{"compound": "trilithium tantalate (Li3TaO4)", "space_group": "C2/m", "measured": "Li3TaO4 (alloy, Fm-3m): band gap 4.65 eV", "method": "BLYP", "calculated bandgap energy [eV]": 2.62}
{"compound": "Nb6Mo5Pt (0 0 1) surface", "space_group": "Immm", "system": "13.5 Å thin film", "method": "r2SCAN", "E_surf [J m⁻²]": 3.00}
{"compound": "Mg2LaZn2Sn2", "space_group": "R-3m", "system": "(11-20) surface, 9.4 Å film", "method": "r2SCAN+SOC", "remark": "doubtful: it includes the strain energy of another functional's geometry", "E_surf [J m⁻²]": 0.68}
{"compound": "Sc3Zr3FeBi2", "space_group": "P-62m", "method": "MGGAC", "density of states within about 0.4 eV of the Fermi energy [states/eV per atom]": 1.071}
{"compound": "CoAuCu4Sn6 (1 0 0) surface", "space_group": "C2/m", "system": "12.5 Å thin film", "method": "r2SCAN", "calculated bandgap energy [eV]": 0.00}
{"compound": "Hf2S", "space_group": "P63/mmc", "system": "La substituting for Hf, 1 in 16", "method": "HISS", "density of states within about 0.4 eV of the Fermi energy [states/eV per atom]": 0.247}
{"compound": "InGa6As7", "space_group": "Imm2", "system": "substitutional Sb on the As site (Sb(As)) (site 4 of 4), 1 in every 14 substituted", "method": "MACE-MPA-0 (machine-learned potential)", "energy of substitution [eV]": 0.51}
{"compound": "RhCoZnGa", "space_group": "F-43m", "system": "Pb substituting for Ga, 1 in 8", "method": "HSE06", "energy of substitution [eV]": 2.00}
{"compound": "LiAgMoO4", "space_group": "I-4", "system": "(100) surface, 5.0 Å film", "method": "PET-MAD-S 1.6 (machine-learned potential)", "E_surf [J m⁻²]": 0.33}
{"compound": "NbPtCuNi3", "space_group": "R3m", "method": "r2SCAN", "calculated bandgap energy [eV]": 0.00}
{"compound": "KTlAu2Te2 (11-20) surface", "space_group": "P-3m1", "system": "11.6 Å thin film", "method": "r2SCAN+SOC", "IP [eV]": 4.55}
{"compound": "KMo2O2Cl7", "space_group": "C2/c", "system": "substitutional S on the Cl site (S(Cl)) (site 4 of 4), 1 in every 14 substituted", "method": "r2SCAN", "energy of substitution [eV]": 1.44}
{"compound": "Cr2TeO6", "system": "(001) film, about 9 Å thick", "method": "LDA", "total magnetic moment per atom [μ_B/atom]": 0.44}
{"compound": "V3RuNi3Si5", "space_group": "R3m", "system": "substitutional Ta on the vanadium site (Ta(V)) (site 2 of 3), 1 in every 9 substituted", "method": "PBEsol", "density of states within about 0.4 eV of the Fermi energy [states/eV per atom]": 0.631, "total magnetization of the cell [μ_B]": 0.000, "largest single-site spin moment (m_max) [μ_B]": 0.000, "near-EF spin polarization [%]": 0.12}
{"compound": "Ga8TaTe7", "space_group": "C2/m", "system": "dopants on nearby sites", "method": "r2SCAN+D3(BJ)", "d_min(Ta–Ta) [Å]": 2.658}
{"compound": "MgAl2O4", "space_group": "I41/amd", "system": "Se substituting for Al, 1 in 8", "method": "GW (G0W0 from r2SCAN)", "calculated largest energy gap near the Fermi level [eV]": 2.899, "calculated energy separation between the highest filled and lowest empty states [eV]": 2.899}
{"compound": "Ag2CdGeS4", "space_group": "Pmn21", "system": "As substituting for S (site 2 of 3), 1 in 16", "method": "r2SCAN", "unit cell dimension a [Å]": 7.744, "unit cell dimension b [Å]": 7.133, "c-axis length [Å]": 6.692, "avg. dopant–NN distance (4 neighbors) [Å]": 2.539, "volume change per atom [%]": 0.499}
{"compound": "Hf2Zr2S5Se3", "space_group": "P3m1", "system": "substitutional P on the S site (P(S)) (site 5 of 5), 1 in every 15 substituted", "method": "SevenNet-l3i5+D3(BJ) (machine-learned potential)", "energy of substitution [eV]": 2.28}
{"compound": "IrSF", "space_group": "P3m1", "system": "sheet, 1 layer", "method": "r2SCAN+D3(BJ)", "remark": "doubtful", "IP [eV]": 5.97}
{"compound": "MgFe3O5", "space_group": "Cmcm", "method": "r2SCAN", "remark": "not the ground state", "density [g/cm3]": 5.101, "nearest-neighbor distance averaged over all atoms [Å]": 2.009, "unit cell dimension a [Å]": 2.886, "unit cell dimension b [Å]": 9.775, "c-axis length [Å]": 12.55, "average distance between Mg and its 6 nearest neighbours [Å]": 2.157}
{"compound": "thallium trichlorostannate (TlSnCl3)", "space_group": "P-1", "system": "neutral Sn interstitial (Sn(i)), 30-atom supercell, elemental reference states", "method": "r2SCAN+rVV10", "E_f [eV]": 1.57}
{"compound": "Ti4TaFe5", "space_group": "P4/mmm", "method": "EAM (force field)", "remark": "without LO-TO splitting", "ω_max(Γ) [cm-1]": 268}
{"compound": "MgHf12In3", "space_group": "P4/mmm", "system": "substitutional Zr on the Hf site (Zr(Hf)) (site 4 of 5), 8.33% Zr-doped", "method": "HSE06", "density of states within about 0.4 eV of the Fermi energy [states/eV per atom]": 0.691}
{"compound": "cobalt trichloride (CoCl3)", "system": "neutral vacancy on the Co sublattice (V(Co)) in a sheet, periodic cell with 32 atoms", "method": "PBEsol", "remark": "doubtful", "E_vac − E_CBM [eV]": 6.64}
{"compound": "Mn3RhN", "space_group": "P-4m2", "method": "PBEsol", "remark": "doubtful: the cell isn't fully relaxed", "density of states within about 0.4 eV of the Fermi energy [states/eV per atom]": 0.742, "largest single-site spin moment (m_max) [μ_B]": 2.324}
{"compound": "Ca2Zr3O8", "space_group": "C2/m", "system": "(100) surface, 10.5 Å film", "method": "LDA", "calculated bandgap energy [eV]": 3.86}
{"compound": "Y4RuPt3", "space_group": "P4/mmm", "system": "substitutional La on the Y site (La(Y)) (14-fold site), 1 in every 16 substituted", "method": "rMS-RPBEl", "density of states within about 0.4 eV of the Fermi energy [states/eV per atom]": 0.431}
{"compound": "Ga8Te3Se5", "system": "substitutional As on the Se site (As(Se)) (site 1 of 5) in a sheet, 20% As-doped", "method": "HSE06", "remark": "doubtful", "work function φ [eV]": 5.65}
{"compound": "FrGaP", "space_group": "Immm", "method": "r2SCAN", "unit cell dimension a [Å]": 3.866, "unit cell dimension b [Å]": 9.748, "c-axis length [Å]": 10.98}
{"compound": "Y2O2BrI", "space_group": "P4mm", "system": "substitutional Se on the Br site (Se(Br)), 1 in every 4 substituted", "method": "PBEsol", "remark": "doubtful: it includes the strain energy of another functional's geometry", "energy of substitution [eV]": 2.53}
{"compound": "MgAg5Ga6 (0 1 0) surface", "space_group": "C2/m", "system": "13.2 Å thin film", "method": "r2SCAN", "nearest-neighbor distance averaged over all atoms [Å]": 2.723, "distance between the top and bottom atomic planes of the slab [Å]": 11.70, "smallest interatomic separation [Å]": 2.655}
{"compound": "CaCu4P2", "space_group": "R-3m", "system": "substitutional Co on the Cu site (Co(Cu)) (6-fold site), 1 in every 16 substituted", "method": "r2SCAN", "unit cell dimension a [Å]": 3.961, "c-axis length [Å]": 22.58, "avg. dopant–NN distance (6 neighbors) [Å]": 2.362, "volume change per atom [%]": -0.711}